| crystal | space group | case | method | remark | result | measured |
|---|---|---|---|---|---|---|
| tetragonal CdSe3Zn2 | #119 | - | GGA-PBEsol | doubtful | c-axis length 17.50 Å | - |
| rhombohedral Sb | #166 | -2% biaxial strain in the (10-10) plane | GGA-PBEsol | - | c-axis length 10.85 Å; crystallographic density Dx 6.946 g/cm3; average nearest-neighbor distance ⟨dNN⟩ 2.904 Å; minimum first-shell coordination distance d_min of Sb 2.904 Å; longest Sb–X distance (X = first-shell neighbor) 3.262 Å; perpendicular strain ε⊥ along the (10-10) normal 1.671 % | unstrained Sb (arsenic structure, R-3m): a = 4.31, c = 11.279 Å (299 K, X-ray diffraction); unstrained Sb (grey, R-3m): density 6.69 g/cm³ |
| hcp Cd | - | +0.75% biaxial strain in the (10-10) plane | GGA-PBEsol | - | c-axis length 5.526 Å; crystallographic density Dx 8.837 g/cm3; average nearest-neighbor distance ⟨dNN⟩ 2.963 Å; minimum first-shell coordination distance d_min of Cd 2.963 Å; longest Cd–X distance (X = first-shell neighbor) 3.257 Å; perpendicular strain ε⊥ along the (10-10) normal -0.359 % | unstrained Cd (hexagonal, P63/mmc): a = 2.98, c = 5.62 Å, density 8.65 g/cm³ (298 K) |
| nitratine (NNaO3) | - | - | r²SCAN | doubtful | c-axis length 16.25 Å | a = 5.07, c = 16.822 Å |
| trigonal Al3As2P | #156 | +1% biaxial strain in the (10-10) plane | GGA-PBEsol | - | c-axis length 9.823 Å; crystallographic density Dx 3.233 g/cm3; average nearest-neighbor distance ⟨dNN⟩ 2.422 Å; minimum first-shell coordination distance d_min of Al 2.389 Å; longest Al–X distance (X = first-shell neighbor) 2.477 Å; perpendicular strain ε⊥ along the (10-10) normal -0.683 % | - |
| hexagonal Au2Ba | #191 | +0.5% biaxial strain in the (10-10) plane | GGA-PBEsol | - | c-axis length 4.149 Å; crystallographic density Dx 10.77 g/cm3; average nearest-neighbor distance ⟨dNN⟩ 2.982 Å; minimum first-shell coordination distance d_min of Au 2.757 Å; longest Au–X distance (X = first-shell neighbor) 2.758 Å; perpendicular strain ε⊥ along the (10-10) normal -0.535 % | unstrained Au2Ba (P6/mmm): a = 4.804, c = 4.119 Å (diffraction) |